{"compound": "Te1 Zn1", "space_group": "No. 216", "method": "revPBE", "theoretical minimum direct energy gap [eV]": 1.425, "experimental value": "band gap 2.25 eV (cubic, 300 K)"}
{"compound": "ordered NiGe0.5Si0.5", "space_group": "No. 11", "system": "+2.4% (001) biaxial strain", "method": "DFT (PBEsol)", "average volume per atom [Å³ per atom]": 12.7}
{"compound": "Al4 C5 Hf1 Zr1", "space_group": "No. 160", "system": "+0.75% strain applied along the [11-20] axis", "method": "DFT (PBE)", "average volume per atom [Å³ per atom]": 12.1}
{"compound": "Al1 In2 N4 Sc1", "space_group": "No. 10", "system": "-2% (001) biaxial strain", "method": "PET-OMAD-S (machine-learned potential)", "strain energy per atom [meV/atom]": 12.35, "average in-plane stress (tensile positive) [GPa]": -8.997}
{"compound": "N3 Ti1 V1 Zr1", "space_group": "No. 156", "system": "-0.8% strain applied along the [1-100] axis", "method": "DFT (PBEsol)", "DOS within ~0.2 eV of EF [states/eV per atom]": 0.489, "strain energy per atom [meV/atom]": 0.788, "uniaxial stress (+ tensile, − compressive) [GPa]": -3.135}
{"compound": "α-B", "space_group": "R-3m", "method": "HSE06+D3(BJ)", "theoretical bandgap [eV]": 2.11, "experimental value": "B (β (rhombohedral), R-3m): band gap 1.6 eV"}
{"compound": "FeB-type MnB", "space_group": "No. 62", "method": "DFT (r2SCAN)", "magnetic moment [μB/atom]": 1.02, "experimental value": "saturation moment per atom 0.96 μB"}
{"compound": "In1 Te1", "space_group": "No. 194", "method": "PBEsol+D3", "remark": "doubtful: the gap is so narrow that the bands may be inverted", "conduction-band effective mass [m_0]": 0.24, "experimental value": "In1 Te1 (tetragonal, I4/mcm): electron mass 0.09 m_e"}
{"compound": "Ag1 Zn1", "space_group": "No. 123", "method": "PBE+D3(BJ)", "average volume per atom [Å³ per atom]": 15.3, "experimental value": "Ag1 Zn1 (Pm-3m): volume 15.72 Å³/atom (diffraction)"}
{"compound": "Ga1 O6 Sc3", "space_group": "No. 146", "system": "+1% (0001) biaxial strain", "method": "rev-vdW-DF2", "theoretical bandgap [eV]": 4.14}
{"compound": "KNbO3", "space_group": "Amm2", "method": "GW (G0W0@PBEsol)", "theoretical bandgap [eV]": 3.33}
{"compound": "O6 Pd1 Sr4", "space_group": "No. 167", "method": "MACE-MPA-0 (machine-learned potential)", "ΔHf [eV per atom]": -2.34}
{"compound": "Ag1 Al1 S2", "space_group": "No. 156", "system": "-1% strain applied along the [1-100] axis", "method": "PBE0@PBE", "theoretical minimum direct energy gap [eV]": 3.667, "experimental value": "unstrained Ag1 Al1 S2 (chalcopyrite, I-42d): band gap 3.13 eV"}
{"compound": "orthorhombic SiS2", "space_group": "Ibam", "system": "-1.5% uniaxial strain along [010]", "method": "PBE+D3", "conduction-band effective mass [m_0]": 0.96}
{"compound": "C3 Mo1 W2", "space_group": "No. 187", "system": "+1% strain applied along the [11-20] axis", "method": "DFT (PBEsol)", "DOS within ~0.2 eV of EF [states/eV per atom]": 0.174}
{"compound": "As1 Nb4 P5 Ta2", "space_group": "No. 8", "method": "PET-MAD-S 1.6 (machine-learned potential)", "lowest optical-branch frequency at the BZ center (negative for an imaginary mode) [cm-1]": 103.7}
{"compound": "MgZnCd2O4", "space_group": "Cmc21", "system": "-2.4% biaxial strain in the (010) plane", "method": "CHGNet 0.3.0 (machine-learned potential)", "average volume per atom [Å³ per atom]": 14.2}
{"compound": "Sc2 Se3", "space_group": "No. 166", "method": "PBE+D3(BJ)", "bulk modulus B [GPa]": 39}
{"compound": "As1 Se3 Tl3", "space_group": "No. 160", "system": "+2% equibiaxial strain in (10-10), other strain components zero", "method": "WC", "direction-averaged hole mass mh (harmonic mean) [m_0]": 0.446, "strain energy per atom [meV/atom]": 3.959, "average in-plane stress (tensile positive) [GPa]": 1.019}
{"compound": "In1 Mn2 Sb1", "space_group": "No. 187", "method": "rSCAN", "magnetic moment [μB/atom]": 1.30}
{"compound": "Cd2 Mg1", "space_group": "No. 12", "system": "+2% (001) biaxial strain", "method": "DFT (PBEsol)", "average volume per atom [Å³ per atom]": 21.0}
{"compound": "rock-salt SiC", "space_group": "No. 225", "method": "DFT (PBE)", "DOS within ~0.2 eV of EF [states/eV per atom]": 0.151, "Fermi velocity averaged over the Fermi surface [10⁵ m/s]": 5.056, "energy relative to zinc blende [meV/atom]": 742.5}
{"compound": "ordered InAs0.5Sb0.5", "space_group": "No. 156", "method": "DFT (PBEsol)", "remark": "doubtful", "density [g cm⁻³]": 5.637}
{"compound": "Mo1 N8 Nb7", "space_group": "No. 25", "system": "-1.6% (010) biaxial strain", "method": "DFT (PBE)", "average volume per atom [Å³ per atom]": 10.4}